DFT-LDA run on CuBiS2 [R3m] finished: density of states within about 0.2 eV of the Fermi energy = 0.479 states/eV per atom, average electron speed at the Fermi level = 5.023 10⁵ m/s
DFT (PBEsol) run on ordered Ba0.5Sr0.5Si2 [P2/m], -0.75% biaxial strain in the (010) plane finished: calculated electronic band gap = 0.00 eV
LAK run on SrAl2Si2 [P-3m1], at 1.5 GPa finished: density of states within about 0.2 eV of the Fermi energy = 0.044 states/eV per atom
DFT (PBE) run on Mg2SnSiO6 [R3], +3.6% uniaxial strain along [0001] finished: cell volume per atom = 10.6 Å³/atom
DFT-LDA run on wurtzite gallium(III) arsenide [P6_3mc] finished: ρ_calc = 5.436 g/cm^3, nearest-neighbor distance averaged over all atoms = 2.427 Å, unit-cell edge length a = 3.955 Å, c lattice constant = 6.523 Å, average distance from the As site to its 4 nearest neighbors = 2.430 Å [lab value: a = 3.989, c = 6.564 Å (powder); GaAs (zinc-blende, F-43m): density = 5.317 g/cm³ (X-ray density from lattice constant)]
PBE+D3(BJ) run on TlGaSeTe [P3m1], -3.6% biaxial strain in the (0001) plane, other dimensions held finished: calculated electronic band gap = 0.00 eV
LAK run on NiAuIn [P3m1] finished: calculated electronic band gap = 0.00 eV
PET-MAD-S 1.6 (machine-learned potential) run on TaWMoN3 [P3m1], +1% biaxial strain in the (0001) plane finished: cell volume per atom = 10.5 Å³/atom
PET-OMat-S+D3(BJ) (machine-learned potential) run on wurtzite indium(III) phosphide, -2% biaxial strain in the (11-20) plane finished: strain energy per atom = 7.449 meV/atom, mean in-plane normal stress in the tension-positive convention = -2.323 GPa
DFT (PBEsol) run on Ge2HfSnO6 [P4/mmm] finished: cell volume per atom = 13.1 Å³/atom
DFT (PBEsol) run on Fe3Al (triiron aluminide) [Pm-3m], at 12 GPa finished: cell volume per atom = 11.0 Å³/atom
r2SCAN meta-GGA run on Au2Pb [Fd-3m], +1.2% biaxial strain in the (110) plane (remark: without LO-TO splitting) finished: highest phonon wavenumber at q = 0 (without LO–TO splitting) = 170 1/cm